{"formula": "WGeSi", "sg": "Ibam", "case": "+1.2% uniaxial strain along [010]", "xc": "DFT-PBEsol", "electronic DOS in a window of about ±0.4 eV centered on the Fermi energy [states/eV per atom]": 0.197, "elastic strain energy [meV atom⁻¹]": 2.536, "applied uniaxial stress (σ > 0 for tension) [GPa]": 4.892}
{"formula": "tetragonal C1 N1 Zr2", "sg": "P4mm, #99", "xc": "RPBE", "remark": "doubtful: it includes the strain energy of another functional's geometry", "formation energy [eV/atom]": -1.3}
{"formula": "MnP-type NiSi", "sg": "Pnma", "case": "+1% uniaxial strain along [001]", "lab value": "NiSi (Pnma): a = 5.18, b = 3.34, c = 5.62 Å (diffraction, on the paper's own axes); unstrained NiSi (Pnma): density 5.92 g/cm³", "xc": "DFT-PBE", "unit-cell edge length a [Å]": 5.146, "b-axis lattice constant [Å]": 3.368, "cell length c [Å]": 5.659, "crystallographic density Dx [g/cm3]": 5.876, "mean nearest-neighbor separation [Å]": 2.289, "minimum first-shell distance around Ni [Å]": 2.289}
{"formula": "monoclinic ordered CdSe0.75Te0.25", "sg": "Cm, #8", "case": "under +3.38% shear between [010] and [100]", "xc": "PET-OMAD-S (machine-learned potential)", "elastic strain energy [meV atom⁻¹]": 1.069, "shearing stress (τ) [GPa]": 0.344}
{"formula": "YPt2", "sg": "Fd-3m", "lab value": "volume 18.22 Å³/atom (diffraction)", "xc": "CHGNet 0.3.0 (machine-learned potential)", "average volume per atom [A^3/atom]": 19}
{"formula": "cubic Ba2 Ca1 Mo1 O6", "sg": "Fm-3m, #225", "case": "ε_biax = +3% in the (001) plane, all other strains zero", "lab value": "unstrained Ba2 Ca1 Mo1 O6 (Fm-3m): highest zone-centre phonon 802 cm⁻¹ (powder, Raman)", "xc": "DFT-PBE", "remark": "without LO-TO splitting", "highest Γ-point phonon frequency [cm^-1]": 735}
{"formula": "tetragonal B1 Cl1 N2 Sn1", "sg": "I-4m2, #119", "xc": "vdW-DF-cx", "calculated band gap [eV]": 0.6}
{"formula": "Hf2GeO6", "sg": "Immm", "xc": "DFT-r2SCAN", "formation energy [eV/atom]": -2.9}
{"formula": "Zr4AgCu", "sg": "C2/m", "case": "+2.25% biaxial strain in the (010) plane", "xc": "DFT-r2SCAN", "electronic DOS in a window of about ±0.2 eV centered on the Fermi energy [states/eV per atom]": 0.595, "elastic strain energy [meV atom⁻¹]": 10.89, "average in-plane stress (tensile positive) [GPa]": 3.836}
{"formula": "Au", "sg": "Fm-3m", "lab value": "longitudinal speed of sound 3.24 km/s (approximate), transverse speed of sound 1.2 km/s (approximate), Debye temperature 175 K (resistivity, electrical conductivity)", "xc": "SevenNet-l3i5 (machine-learned potential)", "polycrystalline longitudinal sound velocity [km s⁻¹]": 2.905, "isotropic aggregate VS [km s⁻¹]": 0.739, "Debye temperature (elastic) [K]": 95.61}
{"formula": "tetragonal ordered Hf0.5Zr0.5O2", "sg": "P-4m2, #115", "case": "ε_biax = +2.4% in the (100) plane, all other strains zero", "xc": "DFT-PBE", "mean nearest-neighbor separation [Å]": 2.068, "minimum first-shell distance around Hf [Å]": 2.058, "longest center-to-vertex distance in the Hf coordination polyhedron [Å]": 2.079}
{"formula": "TiSnS3Se", "sg": "P3m1", "xc": "PBE+D3(BJ)", "crystallographic density Dx [g/cm3]": 4.435, "mean nearest-neighbor separation [Å]": 2.525, "unit-cell edge length a [Å]": 3.571, "cell length c [Å]": 11.59, "average Ti-site bond length (6 nearest neighbors) [Å]": 2.460}